## anti-CdCl2-type cesium oxide, -2.25% biaxial strain in (0001), no Poisson relaxation
PET-MAD-S 1.6 (machine-learned potential) results
remark: doubtful: it relaxed to a cell whose proportions differ from the given one's by over 8%; without LO-TO splitting
highest phonon wavenumber at q = 0 (without LO–TO splitting): 276 cm-1

## FeNi2 in I4/mmm
PBEsol results
net magnetization: 1.28 μB per atom
experiment: FeNi2 (alloy, Fm-3m): saturation moment per atom = 1.444 μB (2 K, SQUID)

## gamma-nickel, ferromagnetic (001) planes stacked antiferromagnetically
PBE results
remark: doubtful
density of electronic states g(E) within roughly 0.4 eV on either side of the Fermi level: 2.058 states/eV per atom

## Sn2GeSiO8 in Cmm2
rigid-ion Morse (force field) results
incompressibility: 248 GPa

## yavapaiite-type BaSnP2O8, uniaxially strained by -1.5% along [010]
HSE06 results
calculated minimum vertical band gap: 5.680 eV
experiment: unstrained BaSnP2O8 (C2/m): optical gap = 3.65 eV (UV absorption edge, UV-Vis absorption)

## BaZrO2I2 in P4mm
SevenNet-0+D3(BJ) (machine-learned potential) results
ΔHf: -2.50 eV per atom

## MgSn5O6 in P4mm, ε_biax = +1.6% in the (001) plane
PBE+D3(BJ) results
conduction-band effective mass: 0.34 m_0

## MnAu in C2/m, -1.5% biaxial strain in (100), no Poisson relaxation
PBE results
net magnetization: 0.00 μB per atom

## CdHg2Se3 in Cm
PET-OMAD-S (machine-learned potential) results
mean atomic volume: 28.6 Å^3/atom

## ordered Sn0.3Si0.7 in I-4m2
PBEsol results
mean atomic volume: 23.8 Å^3/atom

## KLiMn3O6 in C2
PBE+U results
net magnetization: 0.45 μB per atom

## rock-salt lead telluride in Fm-3m
PW91 results
mean atomic volume: 35.1 Å^3/atom
experiment: volume = 33.73 Å³/atom (diffraction)

## SnGeO4 in P21/c, +1.6% biaxial strain in the (001) plane
PBE+D3(BJ) results
calculated minimum vertical band gap: 0.701 eV

## MoPtSe4 in P-6m2
LDA (VWN) results
density of electronic states g(E) within roughly 0.2 eV on either side of the Fermi level: 0.527 states/eV per atom

## ReCl6 in R-3, at 6 GPa
r2SCAN+rVV10 results
calculated bandgap: 0.00 eV

## Ag2In in Pmm2, ε_biax = +1.2% in the (100) plane
PBE results
remark: doubtful
energy relative to the unstrained structure: 2.099 meV atom⁻¹

## Sr3Ti2SnO9 in P4/mmm, +4.5% biaxial strain in (001), no Poisson relaxation
PBE results
calculated bandgap: 1.61 eV

## beta-HgS in F-43m
LDA results
mean atomic volume: 25.1 Å^3/atom
experiment: volume = 25.05 Å³/atom (diffraction)

## B2Te5 in I4/m
PBEsol results
remark: without LO-TO splitting
highest phonon wavenumber at q = 0 (without LO–TO splitting): 633 cm-1

## CoNi7Si3Ge in Pm, +1.2% uniaxial strain along [001]
RPBE results
density of electronic states g(E) within roughly 0.4 eV on either side of the Fermi level: 0.451 states/eV per atom

## BiCuSeO in P4/nmm, -0.8% uniaxial strain along [100]
PBE results
c-axis lattice parameter: 9.107 Å
crystal density: 8.647 g/cm^3
average nearest-neighbor distance: 2.431 Å
min. Se–1NN distance: 2.521 Å
longest Se bond length in the first coordination shell: 2.528 Å
experiment: unstrained BiCuSeO (P4/nmm): a = 3.921, c = 8.913 Å (298 K), density = 8.9 g/cm³ (298 K, theoretical density from cell)

## Co6GeSi5 in Pmm2
PBEsol results
crystal density: 7.047 g/cm^3
average nearest-neighbor distance: 2.335 Å
length of lattice vector a: 2.736 Å
b-axis length: 3.404 Å
c-axis lattice parameter: 14.34 Å
average of the 10 shortest interatomic distances from the Co site: 2.487 Å

## TiVO3 in R-3, ε_biax = +2% in the (0001) plane
PBE results
remark: not the ground state
net magnetization: 0.30 μB per atom

## BeCd2HgTe4 in Pmm2
LDA results
conduction-band effective mass: 0.07 m_0